We ran WC on the (100) surface of NiSi in Pmmn (8.8 Å film) and found that its density of states within about 0.2 eV of the Fermi level is 0.396 states/eV per atom.
We ran PBEsol on Br4F2Rb2V in I4/mmm, No. 139 and found that its formation energy is -1.9 eV/atom.
When a neutral F vacancy in TeP2O6F2 in P-3 (33-atom cell) is calculated with DD-PBE0, the computed widest gap near the Fermi level is 3.761 eV, the computed gap between filled and empty levels is 3.761 eV, the net spin moment of the cell is 1 μB and the largest spin moment on one atom is 0.287 μB.
We ran r2SCAN on the (10-11) surface plane of Mg-Pt-Ag compound Mg6Pt2Ag in P-3m1, No. 164 (d_slab = 14.4 Å) and found that its work function is 3.7 eV.
When a Tl_In center (site 1 of 2) in BaIn2O4 (barium indium oxide) in P21/m, No. 11 (1 in every 8 substituted) is calculated with PBEsol, the substitution energy is 2.3 eV.
When a film, in (10-10) orientation, of Sc-Zr-Zn compound ScZr2Zn6 (~13 Å thick ({11-20} of the parent hexagonal lattice), outermost Zn replaced by In) is calculated with PBEsol, the work function is 4.5 eV.
We ran r2SCAN on a V_O^{×} center (3-fold site) in Fe3O3S2Sr2 in Pbam, No. 55 (pure-element reservoirs, 40-atom supercell) (remark: doubtful: it includes the strain energy of another functional's geometry) and found that its formation energy is 4.1 eV.
When the Pt-Au compound Pt4Au in I4/m, No. 87 is calculated with r2SCAN, the density of states within about 0.2 eV of the Fermi level is 1.317 states/eV per atom.
We ran LDA on the (110) surface plane of KNa2P (potassium sodium phosphide) in Fm-3m, No. 225 (d_slab = 10.1 Å) (remark: doubtful: it includes the strain energy of another functional's geometry) and found that its surface energy is 0.6 J/m2.
We ran r2SCAN+D3(BJ) on Ba3SrO8 in Immm and found that its formation energy is -2.1 eV/atom.
We ran vdW-DF-cx on a neutral Br vacancy in HgC4N2H4Br2 in C2/m (26-atom cell) and found that its net spin moment of the cell is 0.995 μB and its largest spin moment on one atom is 0.328 μB.
When the Ta-W-Mo compound Ta2WMo2 in Fmm2, No. 42 is calculated with r2SCAN, the density of states within about 0.4 eV of the Fermi level is 0.597 states/eV per atom.
We ran PBEsol on the (100) surface plane of CrB-type GeY (d_slab = 10.6 Å) and found that its computed band gap is 0.0 eV. As measured, bulk GeY (Cmcm) has a band gap of 0 eV (metallic, no gap).
We ran r2SCAN on a V_Te^{×} center in a sheet of S4TeZr (supercell of 36 atoms) and found that its height between the outermost atoms is 3.253 Å, its mean outward shift of the defect site's first shell of neighbours is 0.201 Å and its largest shift of a host atom is 0.550 Å.
We ran PBEsol on As substituting for P (site 1 of 3) in Y2Co12P7 in P-6 (1 in 14) and found that its substitution energy is 1.0 eV.
We ran PBEsol on Ca6O2SiSn in Pmma, No. 51 and found that its volume is 21 Å³/atom.
When the (100) surface plane of CdSe (cadmium selenide) in Pmmn, No. 59 (d_slab = 4.3 Å) is calculated with HSE06, the ionization potential is 6.5 eV. In the lab, CdSe (P63mc) shows an ionisation energy of 6.6 eV (photoemission threshold).
When a film, in (010) orientation, of Ca2MnO4 (dicalcium manganate) (thickness t ≈ 14 Å (ordered-cell indices), Mg substitution at the outermost Ca sites) is calculated with LDA, the computed band gap is 0.8 eV.
We ran rVV10 on scheelite-type barium tungstate in I41/a, No. 88 and found that its computed widest gap near the Fermi level is 4.747 eV and its computed gap between filled and empty levels is 4.747 eV.
When KLiCrO4 (potassium lithium chromium oxide) in I-4, No. 82 is calculated with HLE16 (remark: doubtful), the hole mass (harmonic mean over directions) is 8.404 m_e.
When TaMoS3Te in Pm is calculated with r2SCAN+rVV10, the density of states within about 0.4 eV of the Fermi level is 0.324 states/eV per atom.
We ran LDA on ZnCdHgS3 in Cc (remark: doubtful: it includes the strain energy of another functional's geometry) and found that its formation energy is -0.6 eV/atom.
We ran HSE06 on the (10-10) surface of ZrPtSi in P-62m (9.5 Å film) and found that its work function is 4.3 eV.
When NbMoCr2C2 (niobium molybdenum chromium carbide) in P4mm, No. 99 is calculated with MACE-MPA-0 (machine-learned potential), the formation energy is -0.2 eV/atom.
We ran DSH on an As_Bi center in pyroxene-type BiGaO3 (1 in every 8 substituted) and found that its computed widest gap near the Fermi level is 3.850 eV and its computed gap between filled and empty levels is 3.850 eV.
When a Be_Si center in YSi2 (yttrium disilicide) in P6/mmm, No. 191 (1 in every 16 substituted) is calculated with PBEsol, the substitution energy is -0.6 eV.
We ran HSE06 on the (100) surface plane of Au-Ag compound Au5Ag4 in I4/mmm, No. 139 (d_slab = 8.6 Å) (remark: doubtful) and found that its work function is 4.5 eV.
When WMo9Ge6 in C2 is calculated with r2SCAN, the lattice constant a is 11.02 Å, the lattice constant b is 9.835 Å and the lattice constant c is 4.979 Å.
We ran HSE12s on the (110) surface plane of Ag2GeS2Se in Cmc21, No. 36 (d_slab = 6.0 Å) and found that its computed smallest direct gap is 2.895 eV.
We ran r2SCAN on the (11-20) surface plane of MgY2CoO6 (magnesium yttrium cobalt oxide) in R-3, No. 148 (d_slab = 10.8 Å) and found that its largest spin moment on one atom is 2.122 μB.
When Cu2F4O4Pb3Sr in Amm2, No. 38 is calculated with r2SCAN, the density is 7.763 g/cm³, the mean distance to the nearest neighbour is 2.268 Å, the lattice constant a is 5.611 Å, the lattice constant b is 5.619 Å, the lattice constant c is 13.25 Å and the mean distance from Sr to its 8 nearest neighbours is 2.557 Å.
We ran r2SCAN+D3(BJ) on Mo2S3Se3W in P3m1, No. 156 and found that its lattice constant a is 3.233 Å and its lattice constant c is 19.03 Å.